In the lab, CdSe (P63mc) shows a band gap of 1.7 eV (bulk). According to PBEsol, cadmium selenide in No. 59 has a calculated widest DOS gap near the Fermi level EF of 0.622 eV and a calculated HOMO-LUMO gap of 0.622 eV. At the r2SCAN level, ordered Sn0.5Ge0.1Si0.4 in No. 8 shows a calculated widest DOS gap near the Fermi level EF of 0.551 eV and a calculated HOMO-LUMO gap of 0.551 eV. In experiments on CaTiO3 (Pnma), the band gap is 3.2 eV (powder, 295 K, UV-vis absorption). At the GW (G0W0@r²SCAN) level, orthorhombic calcium titanate shows a calculated widest DOS gap near the Fermi level EF of 4.072 eV and a calculated HOMO-LUMO gap of 4.072 eV. According to HISS, the neutral Cs vacancy (V_Cs) in Cs2GeAs2 in No. 72 (30-atom cell) has a calculated widest DOS gap near the Fermi level EF of 1.560 eV, a calculated HOMO-LUMO gap of 0.151 eV, a net μ_spin per cell of 1 μB and a maximum site-projected spin moment of 0.236 μB.